Formula	Space group	Theory	Result	lab value
CeIr2P2	P4/nmm	DFT (r2SCAN)	maximum atomic magnetic moment μ_max 0.69 Bohr magnetons; saturation magnetisation μ_0M_s 0.00 T; magnitude of the spin polarization at the Fermi level 0.00 %; energy change from FM to the most stable non-FM ordering -27 meV per magnetic atom	-
Heusler Co2FeGe	Fm-3m, cubic	DFT (r2SCAN)	maximum atomic magnetic moment μ_max 3.12 Bohr magnetons; saturation magnetisation μ_0M_s 1.51 T; energy change from FM to the most stable non-FM ordering 179 meV per magnetic atom	saturation moment per atom = 1.498 μB (polycrystal, saturation magnetization)